DFT results

When ErFe4Sn12 (Im-3) is calculated with GGA-PBE, the mean atomic volume is 23.8 Å^3/atom.
We ran r²SCAN on Pb2TiMnO6 (P4/mmm) and found that its magnetic moment per atom is 0.30 μB/atom.
When W2Se3S (Cm) (+0.8% biaxial strain in the (001) plane) is calculated with rev-vdW-DF2, the mean atomic volume is 20.3 Å^3/atom.
We ran GFN1-xTB (tight binding) on Sn5SiGe6 (P31m) ((0001) biaxial strain, ε = +1%) and found that its E_strained − E_unstrained is 2.037 meV per atom and its average in-plane stress (tensile positive) is 1.156 GPa.
We ran PBE+D3(BJ) on In2Ga2SSe3 (P3m1) (+1.5% [1-100] uniaxial strain) and found that its E_strained − E_unstrained is 1.201 meV per atom and its stress along the uniaxial loading direction (positive for tension) is 0.984 GPa.
When MgCd3S2Se2 (Cm) ((001) biaxial strain, ε = -1%) is calculated with PW91, the electron effective mass m* is 0.13 m_e.
When VO2 (Pnma) (+1.8% shear strain between [100] and [001]) is calculated with GGA-PBEsol, the largest single-site spin moment (m_max) is 1.029 μ_B, the E_strained − E_unstrained is 0.446 meV per atom and the stress in shear is 0.517 GPa.
We ran GGA-PBEsol on BAlN2 (P-6m2) and found that its mean atomic volume is 8.5 Å^3/atom.
We ran GGA-PBE on Co4GeSi3 (R3) (remark: doubtful: it includes the strain energy of another functional's geometry) and found that its ΔHf is -0.45 eV per atom.
We ran rev-vdW-DF2 on W3MoSe5Te3 (P3m1) ([11-20]–[0001] shear strain: +1.5%) and found that its electron effective mass m* is 0.48 m_e.
We ran PET-OMat-S (machine-learned potential) on Au4NiAgSn6 (P3m1) (remark: without LO-TO splitting) and found that its highest phonon wavenumber at q = 0 (without LO–TO splitting) is 226 cm^-1.
When CuInCl4 (C2/m) is calculated with PBE+D3(BJ), the electron effective mass m* is 0.55 m_e.
We ran PBE0 on K2CuSb (Cmcm) ((001) biaxial strain, ε = +2%) and found that its computed smallest direct gap is 2.675 eV.
We ran GGA-PBE on Rb2NaFeSi2 (Ibam) and found that its largest single-site spin moment (m_max) is 0.000 μ_B.
When Sc2V2GeSi (P4mm) (+2% [100] uniaxial strain) is calculated with PET-OMat-S (machine-learned potential), the E_strained − E_unstrained is -0.177 meV per atom and the stress along the uniaxial loading direction (positive for tension) is -0.106 GPa.
In experiments on unstrained Li2W2O7 (P-1), the volume is 12.26 Å³/atom (diffraction). When Li2W2O7 (P-1) (-1% biaxial strain in the (001) plane) is calculated with r²SCAN, the mean atomic volume is 12.3 Å^3/atom.
Experimentally, KNbO3 (orthorhombic perovskite, Amm2) has a formation enthalpy of -1336 kJ/mol (powder, 298 K, oxide melt solution calorimetry with thermochemical cycle). When rhombohedral KNbO3 (R3m) is calculated with MS2, the ΔHf is -2.55 eV per atom.
We ran LDA on Pd2NiAg2Cu7 (Pmm2) and found that its mean atomic volume is 12.3 Å^3/atom.
We ran GGA-PBE on AgCrTe2 (R3m) ((0001) biaxial strain, ε = +3%) and found that its magnetic moment per atom is 0.75 μB/atom.
When Co2NiAl (I4/mmm) is calculated with GGA-PBEsol, the D(E) averaged from about 0.2 eV below to about 0.2 eV above EF is 1.161 states/eV per atom, the mean Fermi speed is 2.285 10⁵ m/s, the electron spin polarization in an energy window around EF is -63.84 % and the largest single-site spin moment (m_max) is 1.174 μ_B.
When LiBr (Fm-3m) is measured, the volume is 20.81 Å³/atom (diffraction). We ran LDA on zinc-blende LiBr and found that its mean atomic volume is 23.6 Å^3/atom.
When AlB5As6 (Pm) ((100) biaxial strain, ε = +1%) is calculated with rev-vdW-DF2, the computed band gap is 0.58 eV.
We ran r²SCAN on Sc2AlN3 (P-3m1) (P-3m1 order with 33% unlike pairs) and found that its mean atomic volume is 10.3 Å^3/atom.
When GdNi2B2C (I4/mmm) is calculated with GGA-PBE, the D(E) averaged from about 0.2 eV below to about 0.2 eV above EF is 0.475 states/eV per atom, the electron spin polarization in an energy window around EF is -8.93 % and the largest single-site spin moment (m_max) is 6.760 μ_B.
We ran r²SCAN on In2GaAlO6 (P-6m2) (+2% equibiaxial strain in (0001), other strain components zero) and found that its computed band gap is 2.21 eV.
When KBiTe2 (R-3m) is calculated with r²SCAN (remark: without LO-TO splitting), the highest phonon wavenumber at q = 0 (without LO–TO splitting) is 130 cm^-1.
We ran SevenNet-0 (machine-learned potential) on Ga5AlPSb5 (Cm) (remark: without LO-TO splitting) and found that its highest phonon wavenumber at q = 0 (without LO–TO splitting) is 307 cm^-1.
When LiBiZr2O6 (R3) is calculated with SevenNet-0 (machine-learned potential), the ΔHf is -2.60 eV per atom.
When NaLiGa2Te4 (P-42c) is calculated with GGA-PBEsol, the directionally averaged hole effective mass (harmonic mean) is 0.381 m_e and the energy per atom referenced to the I-4 atomic arrangement is 17.08 meV per atom.
We ran r²SCAN on Hg3SSeTe (P3m1) and found that its mean atomic volume is 30.4 Å^3/atom.
We ran PBE+D3(BJ) on HfPtS2Se2 (Pm) and found that its unit cell dimension a is 5.789 angstrom, its b lattice parameter is 3.651 angstrom, its lattice parameter c is 5.944 angstrom, its calculated density is 7.873 g/cc, its mean nearest-neighbour (NN) spacing is 2.479 angstrom and its β (conventional cell) is 90.86 degrees.
When Ti2NiSi6 (I4/mmm) is calculated with r²SCAN, the mean atomic volume is 15.1 Å^3/atom.